{"formula": "cubic perovskite BZO", "case": "-1% biaxial strain in the (110) plane", "xc": "rigid-ion Morse (force field)", "volume [Å³ per atom]": 14.6, "lab value": "unstrained BaZrO3 (Pm-3m): volume 14.73 Å³/atom (diffraction)"}
{"formula": "MoPd4Ag", "sg": "Pmmm", "case": "+2.4% biaxial strain in the (010) plane", "xc": "EAM (force field)", "volume [Å³ per atom]": 15.7}
{"formula": "beta1-trinickel silicide", "xc": "MACE-MPA-0 (machine-learned potential)", "volume [Å³ per atom]": 10.8}
{"formula": "Y₄SiGeTe₂", "sg": "Imma, #74", "case": "Imma order with 46% unlike pairs", "xc": "r²SCAN", "volume [Å³ per atom]": 27.7}
{"formula": "Ruddlesden–Popper Sr₃Ti₂O₇", "case": "-4.5% biaxial strain in the (110) plane", "xc": "r²SCAN", "volume [Å³ per atom]": 12.2, "lab value": "unstrained Sr3Ti2O7 (I4/mmm): volume 12.92 Å³/atom (diffraction)"}
{"formula": "Al₅Ga₃As₈", "sg": "Pmm2, #25", "xc": "SevenNet-l3i5 (machine-learned potential)", "volume [Å³ per atom]": 23.7}
{"formula": "C₂H₃AuClN", "sg": "P2₁/m, #11", "case": "at 1.5 GPa", "xc": "HSE06+D3(BJ)", "volume [Å³ per atom]": 12.7}
{"formula": "Nb₈CuNi₃Al₁₂", "sg": "R3̄m, #166", "xc": "BEEF-vdW", "volume [Å³ per atom]": 15.1}
{"formula": "V₃PbC", "sg": "Cmcm, #63", "xc": "r²SCAN", "volume [Å³ per atom]": 14.3}
{"formula": "Ta₅Ga₆", "sg": "Cmmm, #65", "case": "at 10 GPa", "xc": "GGA-PBEsol", "volume [Å³ per atom]": 15.3}
{"formula": "BaMoSe₃", "sg": "Pm3̄m, #221", "xc": "r2SCAN+rVV10", "volume [Å³ per atom]": 25.3}
{"formula": "HfTiAsSb", "sg": "P6₃mc, #186", "xc": "HSEsol", "volume [Å³ per atom]": 20.4}
{"formula": "Ni₆Ga₂Zn", "sg": "C2/m, #12", "xc": "PET-OMat-S (machine-learned potential)", "volume [Å³ per atom]": 11.8}
{"formula": "In₂Ga₂BAs₅", "sg": "Cm, #8", "xc": "MACE-MPA-0 (machine-learned potential)", "volume [Å³ per atom]": 23.9}
{"formula": "LaYTa2O8", "sg": "P2", "xc": "r²SCAN", "volume [Å³ per atom]": 13.1}
{"formula": "In₆AsP₅", "sg": "P31m, #157", "xc": "r²SCAN", "volume [Å³ per atom]": 26.2}
{"formula": "Cd2HgZnS4", "sg": "Pm", "case": "Pm order with 62% unlike pairs", "xc": "SevenNet-0 (machine-learned potential)", "volume [Å³ per atom]": 24.9}
{"formula": "Co2PtNi2Al5", "sg": "P4mm", "case": "P4mm order with 27% unlike pairs", "xc": "MACE-MPA-0 (machine-learned potential)", "volume [Å³ per atom]": 12.4}
{"formula": "TiNi₃", "sg": "Pmmn, #59", "xc": "MS-PBEl", "volume [Å³ per atom]": 11.5, "lab value": "TiNi3 (P63/mmc): volume 11.67 Å³/atom (diffraction)"}
{"formula": "IrIn₂", "sg": "Fddd, #70", "xc": "optB88-vdW", "volume [Å³ per atom]": 20.7}
{"formula": "InGaS₃", "sg": "R3m, #160", "xc": "rev-vdW-DF2", "volume [Å³ per atom]": 20.7}
{"formula": "tungsten hemiboride", "sg": "I4/mcm, #140", "case": "-1.5% uniaxial strain along [001]", "xc": "r²SCAN", "volume [Å³ per atom]": 12.2, "lab value": "unstrained W2B (I4/mcm): volume 12.26 Å³/atom (diffraction)"}
{"formula": "NiNa2CuO4", "sg": "P2/m", "xc": "r²SCAN", "volume [Å³ per atom]": 10.0}
{"formula": "Sn₃Pb₂Si₃", "sg": "P3m1, #156", "case": "at 2 GPa", "xc": "r²SCAN", "volume [Å³ per atom]": 29.4}
{"formula": "Ni₃Cu₂Zn₃", "sg": "Immm, #71", "case": "-1.5% biaxial strain in the (001) plane", "xc": "GGA-PBEsol", "volume [Å³ per atom]": 11.3}
{"formula": "In5CN4", "sg": "I4/m", "xc": "GGA-PBEsol", "volume [Å³ per atom]": 12.8}
{"formula": "LuGaF₆", "sg": "R3̄, #148", "xc": "SevenNet-l3i5 (machine-learned potential)", "volume [Å³ per atom]": 15.8}
{"formula": "NiHgF6", "sg": "R-3", "xc": "r²SCAN", "volume [Å³ per atom]": 12.5}
{"formula": "MgBi₂Te₄", "sg": "R3̄m, #166", "xc": "optPBE-vdW", "volume [Å³ per atom]": 33.9}
{"formula": "Ba₂PdF₆", "sg": "I4/mmm, #139", "xc": "MACE-MPA-0 (machine-learned potential)", "remark": "doubtful: it relaxed to a cell whose proportions differ from the given one's by over 8%", "volume [Å³ per atom]": 16.9, "lab value": "Ba2PdF6 (Cmce): volume 18.02 Å³/atom (diffraction)"}
{"formula": "Sr₂Ca₂Bi₂Se", "sg": "I4/mmm, #139", "case": "at 2 GPa", "xc": "PET-OMAD-S (machine-learned potential)", "volume [Å³ per atom]": 33.1}
{"formula": "LiAlO2", "sg": "P63/mmc", "case": "at 12 GPa", "xc": "r²SCAN", "volume [Å³ per atom]": 9.1, "lab value": "LiAlO2 (P41212) at ambient pressure: volume 10.52 Å³/atom (diffraction)"}